MnGeO4 (Cmmm, #65) by r2SCAN meta-GGA -> mean linear thermal expansion coefficient at 300 K within the full quasi-harmonic approximation (r2SCAN) 5.4 ppm/K, absolute ratio of negative- to positive-Grüneisen mode contributions to thermal expansion at 300 K, calculated with r²SCAN 0.00 %, r2SCAN lattice thermal conductivity to linear CTE ratio κ_L/α at 300 K 8.54 MW/m
strontium calcium aluminum oxide (SrCa3Al6O12) (R3m, #160) by r2SCAN meta-GGA -> mean linear thermal expansion coefficient at 300 K within the full quasi-harmonic approximation (r2SCAN) 4.3 ppm/K, absolute ratio of negative- to positive-Grüneisen mode contributions to thermal expansion at 300 K, calculated with r²SCAN 25 %
manganese cobalt boride (MnCoB2) (Pmn2_1, #31) by r2SCAN meta-GGA -> mean linear thermal expansion coefficient at 300 K within the full quasi-harmonic approximation (r2SCAN) 9.1 ppm/K, absolute ratio of negative- to positive-Grüneisen mode contributions to thermal expansion at 300 K, calculated with r²SCAN 0.00 %
neodymium copper zinc germanide (Nd2Cu3Zn3Ge3) (P-62m, #189) by r2SCAN meta-GGA -> mean linear thermal expansion coefficient at 300 K within the full quasi-harmonic approximation (r2SCAN) 17.7 ppm/K, absolute ratio of negative- to positive-Grüneisen mode contributions to thermal expansion at 300 K, calculated with r²SCAN 0.00 %, Eα² at 300 K (Young's modulus E, mean linear CTE α from r2SCAN) 30.2 J/(m³ K²)
aluminum tungsten oxide (AlWO4) (C2/m, #12) by r2SCAN meta-GGA -> mean linear thermal expansion coefficient at 300 K within the full quasi-harmonic approximation (r2SCAN) 4.0 ppm/K, absolute ratio of negative- to positive-Grüneisen mode contributions to thermal expansion at 300 K, calculated with r²SCAN 2 %, r2SCAN lattice thermal conductivity to linear CTE ratio κ_L/α at 300 K 8.47 MW/m
Zn3BeSi2O8 (R3, #146) by r2SCAN meta-GGA -> mean linear thermal expansion coefficient at 300 K within the full quasi-harmonic approximation (r2SCAN) 1.8 ppm/K, absolute ratio of negative- to positive-Grüneisen mode contributions to thermal expansion at 300 K, calculated with r²SCAN 44 %, min. directional CLTE (r2SCAN, 300 K) 1.4 ppm/K, largest principal thermal expansion coefficient at 300 K calculated with r2SCAN 2.5 ppm/K
cobalt dioxide (CoO2) (Pnnm, #58) by r2SCAN meta-GGA -> mean linear thermal expansion coefficient at 300 K within the full quasi-harmonic approximation (r2SCAN) 7.1 ppm/K, absolute ratio of negative- to positive-Grüneisen mode contributions to thermal expansion at 300 K, calculated with r²SCAN 0.00 %, r2SCAN mismatch in mean coefficient of linear thermal expansion from 300 to 1000 K against a target of 11 × 10⁻⁶/K 1.8 ppm/K
Mn7Ni4Al5 (P4mm) by r2SCAN meta-GGA -> mean linear thermal expansion coefficient at 300 K within the full quasi-harmonic approximation (r2SCAN) 20.3 ppm/K, absolute ratio of negative- to positive-Grüneisen mode contributions to thermal expansion at 300 K, calculated with r²SCAN 0.00 %, absolute difference between the r2SCAN mean linear thermal expansion coefficient at 300 K and 21 × 10⁻⁶/K 3.4 ppm/K
HfSiO4 (I41/amd) by r2SCAN meta-GGA -> mean linear thermal expansion coefficient at 300 K within the full quasi-harmonic approximation (r2SCAN) 2.8 ppm/K, absolute ratio of negative- to positive-Grüneisen mode contributions to thermal expansion at 300 K, calculated with r²SCAN 15 % [experimental value: linear thermal expansion coefficient = 2.77 10⁻⁶/K (polycrystal, 298 K, high-temperature XRD)]
MgZr(BO3)2 (R-3, #148) by r2SCAN meta-GGA -> mean linear thermal expansion coefficient at 300 K within the full quasi-harmonic approximation (r2SCAN) 6.6 ppm/K, absolute ratio of negative- to positive-Grüneisen mode contributions to thermal expansion at 300 K, calculated with r²SCAN 3 %
barium ytterbium fluoride (BaYbF4) (I4_1/amd, #141) by r2SCAN meta-GGA -> mean linear thermal expansion coefficient at 300 K within the full quasi-harmonic approximation (r2SCAN) 23.1 ppm/K, absolute ratio of negative- to positive-Grüneisen mode contributions to thermal expansion at 300 K, calculated with r²SCAN 0.00 %, absolute difference between the r2SCAN mean linear thermal expansion coefficient at 300 K and 17 × 10⁻⁶/K 3.3 ppm/K
Na5Ca4(AsO4)4F (I-4, #82) by r2SCAN meta-GGA -> mean linear thermal expansion coefficient at 300 K within the full quasi-harmonic approximation (r2SCAN) 20.8 ppm/K, absolute ratio of negative- to positive-Grüneisen mode contributions to thermal expansion at 300 K, calculated with r²SCAN 0.00 %, absolute difference between the r2SCAN mean linear thermal expansion coefficient at 300 K and 17 × 10⁻⁶/K 1.5 ppm/K